Simulation summary

With rev-vdW-DF2, we obtain for monoclinic ordered Hf₀.₅Ti₀.₅PtS₄ [No. 10] (remark: doubtful) an electron effective mass of 0.46 mₑ. Calculations on monoclinic ordered Mg₀.₅Hg₀.₅SnSe₂ [No. 10] with r2SCAN yield a density of states within about 0.4 eV of the Fermi energy of 0.203 states/eV per atom. Calculations on Pb4SSe2Te [P4mm] with PET-MAD-S 1.6 (machine-learned potential) (remark: without LO-TO splitting) yield a highest Γ-point phonon frequency of 192 cm⁻¹. Calculations on orthorhombic IrRh₂Fe₃Pd₂ [No. 69] with MACE-MPA-0 (machine-learned potential) yield a K_0 of 197 GPa. With rVV10, we obtain for n-decane (C₁₀H₂₂) (remark: doubtful) an average volume per atom of 7.3 Å³/atom. As measured, it has a volume of 7.93 Å³/atom (150 K, diffraction). Calculations on monoclinic HfTa₃C₄ [No. 12] with r2SCAN yield a heat of formation of -0.86 eV atom⁻¹. Calculations on orthorhombic SnSi₂O₆ [No. 21] with PBEsol yield an electron effective mass of 0.62 mₑ. Calculations on SrPtSb [P63/mmc] with HSE06 yield a density of states within about 0.2 eV of the Fermi energy of 0.549 states/eV per atom. Calculations on monoclinic Hf₂MoSe₆ [No. 12] with LDA yield a density of states within about 0.2 eV of the Fermi energy of 0.603 states/eV per atom, a near-E_F spin polarization of 23.56 % and a maximum local spin moment of 0.807 μ_B. Calculations on cubic LiBa₄Ta₃O₁₂ [No. 229] with HSE06 yield a calculated band-gap energy of 4.48 eV. With PBEsol, we obtain for hexagonal Ag₃Sn [No. 194] (biaxial ε_∥ = +0.8%, (101̄0) plane) (remark: doubtful) a density of states within about 0.2 eV of the Fermi energy of 0.272 states/eV per atom. With HSE06, we obtain for triclinic CuZn₂P₂O₈ [No. 2] (biaxial ε_∥ = -1.2%, (100) plane) an a of 4.909 Å, a length of lattice vector b of 5.173 Å, a c-axis lattice parameter of 6.449 Å, a calculated density of 4.433 g/cm³, an average nearest-neighbour interatomic distance of 1.629 Å and a shortest O–neighbor distance in the first coordination shell of 1.511 Å.